Task: estimate the HSE result for KBrCl₂ in R-3m, no. 166.
Answer: volume per atom 30.4 Å³ per atom

Task: estimate the r2SCAN+SOC result for LiScAlBiO₆ in R3, no. 146 (ε_[1-100] = -1.5%, uniaxial).
Answer: volume per atom 10.9 Å³ per atom

Q: What does r2SCAN+rVV10 give for YCu₂Si₂ in I4/mmm, no. 139?
A: The volume per atom is 15.4 Å³ per atom.

Q: What does r2SCAN+D3(BJ) give for Rb₂KTcO₄ in I-4, no. 82?
A: The volume per atom is 19.6 Å³ per atom.

Task: estimate the r²SCAN result for La₂AsSe in P4/mmm, no. 123.
Answer: volume per atom 29.0 Å³ per atom

Task: estimate the r2SCAN-L result for Ni₆InSb in P-6m2, no. 187.
Answer: volume per atom 12.8 Å³ per atom

Task: estimate the PET-MAD-S 1.6 (machine-learned potential) result for CdZn₃S₃Te in P3m1, no. 156 (ε_[1-100] = +1.5%, uniaxial).
Answer: volume per atom 23.3 Å³ per atom

Task: estimate the SCAN result for AlB₂P₂As in I-4m2, no. 119 (ε_biax = +2% in the (001) plane).
Answer: volume per atom 15.5 Å³ per atom

Experimentally, InN (P63mc) at ambient pressure has a volume of 15.39 Å³/atom (diffraction).
Q: What does vdW-DF3-opt2 give for InN in F-43m (at 7.5 GPa)?
A: The volume per atom is 15.0 Å³ per atom.

Q: What does PET-MAD-S 1.6 (machine-learned potential) give for CsY2TlSe4 in P-6m2?
A: The volume per atom is 30.9 Å³ per atom.

Q: What does LDA give for BaSrGe₂O₆ in Fm-3m, no. 225?
A: The volume per atom is 11.3 Å³ per atom.

Q: What does LDA give for WPtGe in P4/nmm, no. 129?
A: The volume per atom is 15.7 Å³ per atom.